Computed values

Task: estimate the rMS-RPBEl result for Cu2Au (space group #71).
Answer: theoretical band gap 0.00 eV

Q: What does HSEsol give for Ge2SiC (space group P-4m2)?
A: The theoretical band gap is 0.00 eV.

Task: estimate the M05-2X result for BaSrAg2P2 (space group #164) (under biaxial strain of -3.6% in the (0001) plane, other dimensions fixed).
Answer: theoretical band gap 2.36 eV

Task: estimate the HSE06 hybrid DFT result for Fr4Au4SeS3 (space group #44).
Answer: theoretical band gap 2.59 eV

Task: estimate the r²SCAN0 result for SnGeSi4 (space group #119) (under biaxial strain of -2.25% in the (001) plane, other dimensions fixed).
Answer: theoretical band gap 1.45 eV

Task: estimate the GLLB-SC result for AlN (space group #136) ((110)-plane biaxial strain: -1%).
Answer: theoretical band gap 6.32 eV
Experimentally, unstrained AlN (phase not stated) has a band gap of 6.28 eV (5 K, direct, optical absorption).

Task: estimate the r2SCAN meta-GGA result for TiNbMoAl (space group #99) (+5.4% shear, axes [001] and [110]).
Answer: theoretical band gap 0.00 eV

Q: What does SG4 give for LaZrC (space group #59)?
A: The theoretical band gap is 0.00 eV.

Task: estimate the HSE06 hybrid DFT result for W2IrCo (space group #47).
Answer: theoretical band gap 0.00 eV

Q: What does r2SCAN meta-GGA give for MgCu4In (space group #216)?
A: The theoretical band gap is 0.00 eV.

Task: estimate the DFT-LDA result for Sc2Se2O6ClF (space group Pm).
Answer: theoretical band gap 4.00 eV

Q: What does AM05 give for K3AlP2 (space group #72) ((001)-plane biaxial strain: +1.6%)?
A: The theoretical band gap is 0.86 eV.

Q: What does HSE06 hybrid DFT give for antifluorite Mg2Si ((111)-plane biaxial strain: +1%)?
A: The theoretical band gap is 0.53 eV.
Measurements on unstrained Mg2Si (Fm-3m) find a band gap of 0.77 eV (extrapolated to 0 K).

Q: What does GW (G0W0@r²SCAN) give for Zr3N4 (space group Fd-3m)?
A: The theoretical band gap is 1.24 eV.
When Zr3N4 (cubic (c-Zr3N4), I-43d) is measured, the band gap is 1.6 eV.

Q: What does SCAN give for InAl2BN4 (space group #111) (at p = 10 GPa)?
A: The theoretical band gap is 2.72 eV.

Q: What does r2SCAN meta-GGA give for Cs2TeCl4IBr (space group #107)?
A: The theoretical band gap is 2.20 eV.